Hg3Mg5S7Se in P3m1, +2% biaxial strain in the (0001) plane by r2SCAN → cell volume per atom 25 Å³ per atom
BaCaZr2O6 in P4/mmm by PBEsol → cell volume per atom 14 Å³ per atom
rhombohedral CMoSiTi in R3m by PBEsol → cell volume per atom 13 Å³ per atom
hexagonal InN2STi4 in P-6m2, +2.4% biaxial strain parallel to (11-20) by PBEsol → cell volume per atom 13 Å³ per atom
hexagonal Fe6Ge4Si2Ti in P6/mmm, -1.5% strain applied along the [1-100] axis by PET-OMat-S (machine-learned potential) → cell volume per atom 13 Å³ per atom
HP1-silicon disulfide, -3.6% strain applied along the [001] axis by rev-vdW-DF2 → cell volume per atom 22 Å³ per atom; vs experiment: unstrained SiS2 (I-42d): volume = 21.34 Å³/atom (diffraction)
L21 AlCo2Ta, -1% biaxial strain parallel to (001) by PBEsol → cell volume per atom 13 Å³ per atom
CsGdTe2 in P63/mmc by PBEsol → cell volume per atom 38 Å³ per atom